First-principles data

HgZnO2 [P3m1] by MACE-MPA-0 (machine-learned potential) => volume 15 Å3/atom
Sn2CGe [No. 8] by optB88-vdW => volume 23 Å3/atom
TiNiAl2 [No. 26], biaxially strained by +3% in the (100) plane by PET-MAD-S 1.6 (machine-learned potential) => volume 15 Å3/atom
MnFePtNi5 [No. 123], biaxially strained by -2% in the (100) plane by DFT-PBEsol => volume 11 Å3/atom
In3AlN4 [Pm], -1.5% biaxial strain in the (100) plane by GFN1-xTB (tight binding) => volume 16 Å3/atom
Cd6S3Se2Te [No. 157], +1.5% uniaxial strain parallel to [1-100] by PET-OMAD-S (machine-learned potential) => volume 27 Å3/atom
ZrNbN2 [No. 123] by PET-OMat-S (machine-learned potential) => volume 12 Å3/atom
Cd3Hg3Zn2Se8 [No. 35], biaxially strained by +1.6% in the (001) plane by DFT-PBEsol => volume 27 Å3/atom
WMoP2I2 [Pmc21], -1% uniaxial strain along [001] by r2SCAN+D3(BJ) => volume 22 Å3/atom
Ru2CuAl [No. 31], biaxially strained by +4.5% in the (001) plane by PET-OMAD-S (machine-learned potential) => volume 14 Å3/atom
HfV5N6 [No. 187] by PET-OMat-S (machine-learned potential) => volume 9 Å3/atom
Ge3Si5 [R3m] by DFT-PBE => volume 22 Å3/atom
Zn3S2Se [No. 44], biaxially strained by -2% in the (010) plane by DFT-PBEsol => volume 20 Å3/atom
ordered CdS0.5Se0.5 [No. 187], biaxially strained by +2.4% in the (0001) plane by PBEsol+D3 => volume 21 Å3/atom
YCu4Al8 [No. 139], +3% uniaxial strain parallel to [110] by DFT-PBE => volume 16 Å3/atom
ordered MgS0.5Se0.5 [No. 123] by DFT-PBE => volume 20 Å3/atom
Al4TeSeS2 [Fmm2] by DFT-PBEsol => volume 23 Å3/atom
ordered Sn0.25Si0.25Ge0.5 [No. 115], biaxially strained by +2% in the (001) plane by PET-MAD-S 1.6 (machine-learned potential) => volume 25 Å3/atom
GaAlBi2 [P3m1] by DFT (LDA) => volume 31 Å3/atom
Sn2ZnO3 [P4mm] by rev-vdW-DF2 => volume 18 Å3/atom
M-YTaO4 [C2/c] by DFT-PBEsol => volume 12 Å3/atom; vs measured: YTaO4 (P2/c): volume = 12.21 Å³/atom (diffraction)
W3Mo2CrN6 [C2/m] by MACE-MPA-0 (machine-learned potential) => volume 10 Å3/atom
Pb2ZrTiO6 [I4mm] by PET-MAD-S 1.6 (machine-learned potential) => volume 14 Å3/atom
Sn [No. 166] by DFT-PBE => volume 29 Å3/atom; vs measured: Sn (I41/amd): volume = 27.06 Å³/atom (298 K, diffraction)
BaSrZr2O6 [No. 38], biaxially strained by +3% in the (001) plane by rigid-ion Morse (force field) (remark: doubtful) => volume 15 Å3/atom
rutile GeO2, biaxially strained by -2% in the (001) plane by SevenNet-0 (machine-learned potential) => volume 9 Å3/atom; vs measured: unstrained GeO2 (P42/mnm): volume = 9.26 Å³/atom (diffraction)
BaGa2B2 [No. 139] by PET-OMat-S (machine-learned potential) => volume 18 Å3/atom
CaF2-type PtAl2 by DFT-PBE => volume 18 Å3/atom; vs measured: volume = 17.20 Å³/atom (diffraction)
HfVH3 [Cmcm] by MACE-MPA-0 (machine-learned potential) => volume 9 Å3/atom
CdSnMg2O4 [No. 44] by DFT-PBEsol => volume 16 Å3/atom
B1 TiC, +2% uniaxial strain parallel to [001] by DFT-r2SCAN => volume 10 Å3/atom; vs measured: unstrained TiC (Fm-3m): volume = 10.13 Å³/atom (diffraction)
ZnIn2SiO6 [R-3], +2% biaxial strain in the (0001) plane by DFT-PBE => volume 11 Å3/atom